| formula | symmetry | functional | result | observed |
|---|---|---|---|---|
| ZnTa2O6 (zinc tantalate) | P4_2/nmc | r²SCANh | computed smallest direct band-gap energy E_g,dir 4.33 eV; computed E_g^SOC 4.14 eV; D_calc 8.11 g/cm3; energy relative to the most stable decomposition products 47 meV atom⁻¹ | ZnTa2O6 (Pbcn): band gap = 4.36 eV |
| HfSi | F-43m | HSE06 hybrid DFT | computed smallest direct band-gap energy E_g,dir 0.55 eV; D_calc 6.15 g/cm3; energy relative to the most stable decomposition products 1388 meV atom⁻¹ | HfSi (FeB type, Pnma): density = 10.27 g/cm³ |
| TlYS2 | R-3m | HSE06 hybrid DFT | computed smallest direct band-gap energy E_g,dir 3.26 eV; computed E_g^SOC 1.92 eV | - |
| Ca2CdTe3 (calcium cadmium telluride) | P-3m1 | HSE06 hybrid DFT | computed smallest direct band-gap energy E_g,dir 2.38 eV | - |
| MgV2S4 | Pnnm | HSE06 hybrid DFT | computed smallest direct band-gap energy E_g,dir 1.44 eV | - |
| (NF3)2·HF | C2 | HSE06 hybrid DFT | computed smallest direct band-gap energy E_g,dir 8.88 eV | - |
| AgGaGeSe4 | I-4 | r²SCAN+rVV10 | computed smallest direct band-gap energy E_g,dir 0.71 eV | Ag0.5Ga0.5Ge0.5Se2 (alloy, I-42d): band gap = 1.86 eV |
| Th3PoO8 | Pm-3m | HSE06 hybrid DFT | computed smallest direct band-gap energy E_g,dir 4.82 eV; D_calc 10.07 g/cm3; energy relative to the most stable decomposition products 46 meV atom⁻¹ | - |
| MgSiTeO6 | P42nm | HSE06 hybrid DFT | computed smallest direct band-gap energy E_g,dir 3.77 eV; computed E_g^SOC 3.78 eV; D_calc 5.30 g/cm3; energy relative to the most stable decomposition products 106 meV atom⁻¹ | - |
| Be1 Hf1 Lu2 Mg2 O12 Ti2 | I4_1/acd | HSE06 hybrid DFT | computed smallest direct band-gap energy E_g,dir 4.37 eV | - |
| Sr3WO6 (tristrontium tungstate) | P2_1/c | r²SCANh | computed smallest direct band-gap energy E_g,dir 4.55 eV; D_calc 6.15 g/cm3; energy relative to the most stable decomposition products 6 meV atom⁻¹ | - |
| CdZnSbAs | P212121 | r2SCAN meta-GGA | computed smallest direct band-gap energy E_g,dir 0.82 eV | - |
| PtSnSe | Pca21 | HSE06 hybrid DFT | computed smallest direct band-gap energy E_g,dir 0.90 eV | - |
| LuMgF5 (lutetium magnesium fluoride) | P2_1/c | r2SCAN meta-GGA | computed smallest direct band-gap energy E_g,dir 7.46 eV | - |
| Mg4SnAs2Se3 | I-4m2 | HSE06 hybrid DFT | computed smallest direct band-gap energy E_g,dir 1.56 eV | - |
| Gd2HfO5 (gadolinium hafnium oxide) | Cmcm | HSE06 hybrid DFT | computed smallest direct band-gap energy E_g,dir 5.59 eV | - |